DFT results

r²SCAN+rVV10 predicts that 6R-TaS2 (R3m) (remark: the magnetic order is undecided) has a largest atomic moment of 0.22 μB, a magnetisation of 0.05 T and a size of the spin polarisation at Fermi level of 33 %.
r²SCAN+U+rVV10 predicts that rhombohedral LiCuO$_2$ (No. 166) has a density of 5.03 g/cm³ and an energy above competing phases of -36 meV/atom.
r²SCAN+U+rVV10 predicts that monoclinic copper metaphosphate (10$\bar{1}$) (No. 15) (remark: may be polar) has a surface energy of 1.50 J/m2.
DFT-r2SCAN predicts that Hf₄Hg₃N₂Pb (P3̄m1, no. 164) has a magnetic moment of 0.00 μB/atom.
a calculation of Ce³⁺'s light (r²SCAN+U ΔSCF and a learned potential's force constants) gives LaSiO3F (P-62c) (remark: in a strongly distorted host) a width of each of Ce³⁺'s two emission bands at 300 K of 301 meV.
r²SCAN+rVV10 predicts that CsDyCdS3 (Cmcm) has a density of 4.97 g/cm³ and an energy above competing phases of 14 meV/atom.
r²SCAN+rVV10 predicts that PbZr2SnSe2S4 (Pmn21) has a density of 5.32 g/cm³, an energy above competing phases of 18 meV/atom and a cohesive energy of 4.89 eV/atom.
DFT-r2SCAN predicts that Mn4SnGe (P4/nmm) has a density of 7.29 g/cm³, an energy above competing phases of 104 meV/atom, a cohesive energy of 3.36 eV/atom and a states at Fermi level of 0.44 per eV per atom.
DFT-r2SCAN gives trigonal Zr$_2$N$_2$Te (No. 164) a shear modulus of 72 GPa and a Young's modulus of 186 GPa.
DFT-PBEsol gives a dilute solid solution of technetium in orthorhombic Ta$_{11}$TcGe$_{24}$ (No. 21) a heat of solution of the dopant of -0.25 eV, a heat of solution of the dopant at saturation of 0.62 eV, a change of volume by one atom of the dopant of -3.9 Å³ and a binding energy of the dopant with a vacancy of 0.28 eV.
r²SCAN+rVV10 predicts that cubic lanthanum stannate (No. 227) has a magnetic moment of 0.00 μB/atom.
PBE0 predicts that monoclinic Sr$_{16}$Hf$_7$TeO$_{32}$ (No. 6) (spin polarization neglected) has a formation energy of -3.11 eV/atom.
r²SCAN+rVV10 gives rhombohedral GaTi$_4$Se$_8$I (No. 160) a shear modulus of 9 GPa and a Young's modulus of 24 GPa.
DFT (LDA) predicts that tetragonal V$_3$RuSi$_8$ (No. 123) has a shear modulus of 155 GPa and a Young's modulus of 371 GPa.
DFT-HSE06 predicts that Sn2GeS3 (Pnma) has a theoretical band gap of 1.00 eV.
r²SCANh predicts that monoclinic Mg$_2$Zn$_9$GaSe$_{12}$ (No. 6) has a density of 4.86 g/cm³ and an energy above competing phases of 60 meV/atom.
r²SCAN+U predicts that tetragonal CrNbMo$_2$O$_{10}$ (No. 85) has a magnetic moment of 0.00 μB/atom.
DFT-r2SCAN predicts that hexagonal La$_4$CuGaP$_2$F$_2$ (No. 194) has a magnetic moment of 0.00 μB/atom.
DFT-r2SCAN gives the (211) surface of Zn2PtO4 (Imma) a surface energy of 1.41 J/m2.
DFT-r2SCAN gives a neutral nitrogen vacancy defect (VN) in orthorhombic Ta$_2$BN (No. 63) (N-rich) a formation energy of 2.62 eV.
DFT-r2SCAN gives orthorhombic zinc titanium nitride (No. 33) a shear modulus of 61 GPa and a Young's modulus of 163 GPa.
DFT-r2SCAN predicts that rhombohedral MnGa (No. 166) has a density of 7.10 g/cm³, an energy above competing phases of 67 meV/atom, a cohesive energy of 3.20 eV/atom and a states at Fermi level of 0.54 per eV per atom.
DFT-r2SCAN predicts that Na3Li8CuAl12O24 (P-3m1) has a hole self-trapping energy of 1.29 eV and a depth of the self-trapped hole's level of 2.62 eV.
DFT-r2SCAN predicts that the (100) surface of Mg2Cd14TeS15 (P4/mmm) has a surface energy of 0.47 J/m2.
r²SCAN+rVV10 gives trigonal GeSb$_4$Te$_4$ (No. 164) a mean surface energy of the equilibrium shape of 0.34 J/m², a share of the equilibrium shape on its main form of face of 46 %, a flatness of the equilibrium shape of 2.2, an elongation of the equilibrium shape of 1, a sphericity of the equilibrium shape of 0.82 and a formation energy of a 5 nm particle of 0.022 eV per atom.
r²SCAN+rVV10 predicts that CaBe2P2 (P-3m1) has a magnetic moment of 0.00 μB/atom.
DFT-r2SCAN gives monoclinic SrLaMgTaO$_6$ (No. 7) a density of 6.90 g/cm³, an energy above competing phases of -10 meV/atom and a cohesive energy of 6.65 eV/atom.
DFT-HSE06 predicts that Be2SeS (I-42d) has a magnetic moment of 0.00 μB/atom.
DFT-HSE06 predicts that CaYCuHgO4 (P2/m) has a theoretical least direct gap of 2.92 eV, a density of 5.84 g/cm³ and an energy above competing phases of 13 meV/atom.
DFT-HSE06 gives rhombohedral La$_4$Fe$_2$GaAlO$_{12}$ (No. 155) a theoretical band gap of 3.89 eV.
DFT-r2SCAN predicts that orthorhombic Ba$_4$Lu$_3$HO$_7$I$_2$ (No. 63) has a density of 6.73 g/cm³ and a cohesive energy of 5.65 eV/atom.
r²SCAN+U predicts that triclinic Tl$_4$Ca$_8$FeTiNb$_{10}$O$_{39}$ (No. 1) has a bulk modulus of 74 GPa.